Simulation summary

cubic GaMn3 in Fm-3m, -1% biaxial strain in the (001) plane
functional: SevenNet-l3i5 (machine-learned potential)
remark: not the ground state
volume: 12 Å³/atom

GeZrO4 in R-3m
functional: MACE-MPA-0+D3(BJ) (machine-learned potential)
remark: doubtful: it relaxed to a cell whose proportions differ from the given one's by over 8%
volume: 10 Å³/atom
experiment: GeZrO4 (I41/a): volume 10.41 Å³/atom (diffraction)

ZrSe2 in P21/c
functional: GGA-PBEsol
volume: 23 Å³/atom

Li3Ge in Fm-3m
functional: GGA-PBE
volume: 15 Å³/atom